{"compound": "tetragonal CsAgOsO4", "space_group": "I-4, tetragonal", "method": "DFT (PBEsol)", "E_form [eV atom⁻¹]": -0.9}
{"compound": "tetragonal FePtCu2", "space_group": "P4mm, tetragonal", "method": "r²SCAN+rVV10", "E_form [eV atom⁻¹]": -0.1}
{"compound": "NaSrZnBi", "space_group": "F-43m", "method": "DFT (PBEsol)", "E_form [eV atom⁻¹]": -0.4}
{"compound": "cubic HfPdCuIn", "space_group": "F-43m, cubic", "method": "HSE06 hybrid DFT", "remark": "doubtful: it includes the strain energy of another functional's geometry", "E_form [eV atom⁻¹]": -0.6}
{"compound": "tetragonal TiPt2In", "space_group": "P4/mmm, tetragonal", "method": "DFT (PBEsol)", "E_form [eV atom⁻¹]": -0.7}
{"compound": "trigonal InGa5N6", "space_group": "P3m1, trigonal", "method": "r2SCAN meta-GGA", "E_form [eV atom⁻¹]": -0.5}
{"compound": "monoclinic ScSeF", "space_group": "C2/m, monoclinic", "method": "rSCAN", "remark": "doubtful: it includes the strain energy of another functional's geometry", "E_form [eV atom⁻¹]": -2.9}
{"compound": "monoclinic CsRb2InBr4", "space_group": "P2/m, monoclinic", "method": "DFT (PBEsol)", "E_form [eV atom⁻¹]": -1.6}
{"compound": "RbLi2As", "space_group": "R-3m", "method": "HSE06 hybrid DFT", "remark": "doubtful: it includes the strain energy of another functional's geometry", "E_form [eV atom⁻¹]": -0.7}
{"compound": "trigonal Pd2In3", "space_group": "P-3m1, trigonal", "method": "PET-OMat-S (machine-learned potential)", "E_form [eV atom⁻¹]": -0.5, "measured": "formation enthalpy = -285 kJ/mol (at 300 K, by direct drop calorimetry)"}
{"compound": "trigonal ZrSiCSn", "space_group": "P3m1, trigonal", "method": "DFT (PBEsol)", "E_form [eV atom⁻¹]": 0.4}
{"compound": "rhombohedral Co3IrSb4TeSe3", "space_group": "R3, rhombohedral", "method": "r2SCAN meta-GGA", "E_form [eV atom⁻¹]": -0.3}